gadolinium iodide (GdI3) [C2/m]
functional: DFT-HSE06
calculated E_g (direct): 3.51 eV

Sr3AlAs3 [Cmce]
functional: DFT-HSE06
calculated E_g (direct): 1.58 eV
calculated fundamental gap including spin–orbit effects: 1.52 eV

MgAl2S4 [R-3m]
functional: DFT-HSE06
calculated E_g (direct): 3.10 eV
measured: MgAl2S4 (Pnma): optical gap = 4.33 eV (at 13 K, by optical absorption, on a single crystal)

Bi2TiO5 [Cmc21]
functional: DFT-HSE06
calculated E_g (direct): 3.88 eV
calculated fundamental gap including spin–orbit effects: 3.60 eV

Cu3In2GaSe6 [C2]
functional: DFT-HSE06
calculated E_g (direct): 0.99 eV
calculated fundamental gap including spin–orbit effects: 0.91 eV

K2Sr3Br8 [C2]
functional: DFT-HSE06
calculated E_g (direct): 5.60 eV

smirnite (Bi2O2(TeO3))
functional: HSE06+D3
calculated E_g (direct): 3.16 eV
calculated fundamental gap including spin–orbit effects: 3.08 eV
crystallographic density D_x: 8.13 g/cm³
decomposition energy (negative if stable): -23 meV atom⁻¹
measured: band gap = 3.21 eV, density = 7.78 g/cm³ (smirnite, specific gravity)

Bi14WO24 [P1]
functional: DFT-HSE06
calculated E_g (direct): 3.85 eV
calculated fundamental gap including spin–orbit effects: 3.47 eV